Calculated properties

cubic perovskite KNiF$_{3}$, +1.5% equibiaxial strain in (001) by DFT-PBE (remark: not the ground state) → atomic volume 13.8 Å3/atom
ordered Mo$_{0.5}$W$_{0.5}$S$_{2}$ (P$\bar{6}$m2, No. 187) by PBE+D3(BJ) → mass density 6.510 g/cm^3, average nearest-neighbour interatomic distance 2.403 angstrom, a 3.151 angstrom, c lattice constant 12.10 angstrom, mean Mo-site bond distance (CN = 6) 2.399 angstrom
Mn$_{2}$CoNi (Pmmm, No. 47) by DFT-PBE → D(E) averaged from about 0.4 eV below to about 0.4 eV above E$_{F}$ 1.283 states/eV per atom, maximum spin magnetic moment on a single atom 2.464 μB, spin polarization near the Fermi level -1.17 %
Cd$_{2}$Ge$_{2}$N$_{3}$Cl$_{3}$ (R3, No. 146) by SevenNet-0 (machine-learned potential) → compression modulus 60 GPa
Pd$_{3}$Nb$_{2}$Se$_{8}$ (Pbam, No. 55), -1.2% equibiaxial strain in (010) by DFT-PBE → conduction-band effective mass 0.50 m₀
monoclinic WO$_{3}$ (P2$_{1}$/c, No. 14), +1.6% strain applied along the [001] axis by DFT-PBE (remark: doubtful: the cells may differ in a second way, such as a distortion that only some of them made, so their differences needn't come from the stated change) → average strain perpendicular to the loading direction -0.631 %
MoP$_{2}$ (C2/m, No. 12), +3% (001) biaxial strain, out-of-plane dimension fixed by DFT-PBE → D(E) averaged from about 0.2 eV below to about 0.2 eV above E$_{F}$ 0.320 states/eV per atom, strain energy 30.90 meV per atom, average in-plane normal stress (+ tensile, − compressive) 10.39 GPa
ordered Ge$_{0.1}$Si$_{0.9}$ (Cm, No. 8) by DFT (LDA) → conduction-band effective mass 0.26 m₀
SrPtSb (P$\bar{6}$m2, No. 187), +0.75% equibiaxial strain in (0001) by DFT-PBEsol → D(E) averaged from about 0.2 eV below to about 0.2 eV above E$_{F}$ 0.472 states/eV per atom, average v$_{F}$ 6.188 10⁵ m/s, strain energy 1.565 meV per atom, average in-plane normal stress (+ tensile, − compressive) 1.315 GPa
W$_{3}$TiSi$_{5}$ (Cm, No. 8) by DFT-PBEsol → computed E$_{g}$ 0.00 eV
HfVN$_{2}$ (Ama2, No. 40) by vdW-DF2 → magnetic moment per atom 0.10 μB per atom
rock-salt CsCl (Fm-3m) by HSE06@PBE → computed E$_{g}$ 6.27 eV; vs experiment: CsCl (CsCl type, Pm-3m): band gap 8.3 eV (mostly low-temperature values)
h-BN (P6$_{3}$/mmc, No. 194) by DFT (LDA) → atomic volume 8.7 Å3/atom; vs experiment: volume 9.04 Å³/atom (diffraction)
Li$_{2}$VNbO$_{6}$ (Fm$\bar{3}$m, No. 225) by DFT-PBEsol → computed direct band gap 0.563 eV
Ga$_{2}$CO (P$\bar{6}$m2, No. 187) by DFT-PBEsol → D(E) averaged from about 0.2 eV below to about 0.2 eV above E$_{F}$ 0.097 states/eV per atom, shear modulus (VRH average) 67.59 GPa, Young's modulus (Voigt–Reuss–Hill average) 177.0 GPa, C$_{11}$ 237.4 GPa, C$_{12}$ 154.9 GPa, C$_{13}$ 94.36 GPa
Sc$_{2}$GaAlO$_{6}$ (R3, No. 146), under 2.5 GPa pressure by DFT-PBEsol → atomic volume 10.1 Å3/atom